DFT results

| crystal | symmetry | system | method | remark | V/N [A^3/atom] | expt. |
|---|---|---|---|---|---|---|
| Ba<sub>2</sub>SrScO<sub>6</sub> | Fm-3m, No. 225 | at 6 GPa | DFT (PBEsol) | - | 15.4 | - |
| InGa6P4Sb3 | Cm | - | r2SCAN meta-GGA | - | 24.4 | - |
| Ti<sub>5</sub>Al | Cmmm, No. 65 | -0.8% biaxial strain in the (001) plane | DFT (PBEsol) | - | 16.2 | - |
| PuAl<sub>2</sub> | Fd-3m, No. 227 | - | HISS | not the ground state | 20.0 | - |
| PtPdSi<sub>2</sub> | P4/mmm, No. 123 | - | PET-OMat-S (machine-learned potential) | - | 14.4 | - |
| CuInTe2 | Pmn21 | - | HSE06 hybrid DFT | - | 30.7 | CuInTe2 (I-42d): volume = 29.33 Å³/atom (diffraction) |
| HgHfO<sub>3</sub> | R-3, No. 148 | at 6 GPa | DFT (PBEsol) | - | 12.9 | - |
| C<sub>12</sub>H<sub>14</sub>N<sub>2</sub>O<sub>2</sub>Se<sub>4</sub> | P2<sub>1</sub>/c, No. 14 | - | HSE06+D3 | - | 12.0 | - |
| PdZn<sub>8</sub> | I4/mmm, No. 139 | - | DFT (PBEsol) | - | 13.8 | - |
| Ba<sub>2</sub>PdSe | R-3m, No. 166 | - | MACE-MPA-0 (machine-learned potential) | - | 36.4 | - |
| TiPt2S2Se4 | Cm | - | r2SCAN+D3(BJ) | - | 20.8 | - |
| AgSbS<sub>16</sub>F<sub>6</sub> | C2/c, No. 15 | at 2 GPa | rVV10 | - | 19.7 | AgSbS16F6 (C2/c) at ambient pressure: volume = 21.92 Å³/atom (diffraction) |
| ReFe<sub>5</sub>Ni | R3m, No. 160 | - | r2SCAN meta-GGA | doubtful | 12.4 | - |
| Ga7AlN2Sb6 | R3m | - | DFT (PBEsol) | - | 24.2 | - |
| C<sub>4</sub>F<sub>6</sub> | R-3m, No. 166 | at 1.5 GPa | r2SCAN+D3(BJ) | - | 12.0 | - |
| lanthanum phosphate | I4<sub>1</sub>/a, No. 88 | - | DFT (PBEsol) | - | 12.2 | LaPO4 (P21/c): volume = 12.79 Å³/atom (diffraction) |
| carbon disulfide | Cmce, No. 64 | at 4 GPa | DFT-LDA | - | 17.7 | - |
| Sr<sub>2</sub>OPo | P4/nmm, No. 129 | - | DFT (PBEsol) | - | 27.4 | - |
| Ge<sub>5</sub>MoRh<sub>4</sub> | P4/mmm, No. 123 | - | r2SCAN meta-GGA | - | 14.3 | - |
| B2 LaIn | - | - | DFT (PBEsol) | - | 29.5 | - |
| Ga<sub>3</sub>AlNAs<sub>3</sub> | P3m1, No. 156 | - | BLYP | - | 22.1 | - |
| Ca3SiO | Imma | +1% uniaxial strain along [100] | r2SCAN meta-GGA | - | 21.0 | unstrained Ca3SiO (Pnma): volume = 20.98 Å³/atom (diffraction) |
| In<sub>4</sub>GaAs<sub>4</sub>Bi | R3m, No. 160 | - | DFT (PBEsol) | - | 28.9 | - |
| Ca<sub>6</sub>Cd<sub>2</sub>N | Fm-3m, No. 225 | - | r2SCAN meta-GGA | - | 28.6 | - |
| Ho<sub>2</sub>CN<sub>2</sub>O<sub>2</sub> | P-3m1, No. 164 | - | MACE-MPA-0 (machine-learned potential) | - | 13.9 | - |
| Hf4Se7Te | P3m1 | - | r2SCAN+D3(BJ) | - | 25.9 | - |
| Ca<sub>7</sub>In<sub>3</sub>O<sub>2</sub> | Cmmm, No. 65 | at 1 GPa | r2SCAN meta-GGA | - | 23.3 | - |
| Mn<sub>3</sub>Nb<sub>2</sub>Ru<sub>3</sub> | Cmmm, No. 65 | - | r2SCAN meta-GGA | - | 14.9 | - |
| Ba<sub>2</sub>HgAs<sub>2</sub> | Cmc2<sub>1</sub>, No. 36 | -0.8% biaxial strain in the (001) plane | r2SCAN meta-GGA | - | 32.6 | - |
| RbLi2BiCl6 | R-3, no. 148 | - | SevenNet-l3i5 (machine-learned potential) | - | 31.1 | - |
| AgYS<sub>2</sub> | R3m, No. 160 | - | DFT-LDA | - | 21.9 | - |
| ZnAu2Ga | P63/mmc | at 10 GPa | r2SCAN meta-GGA | - | 16.2 | - |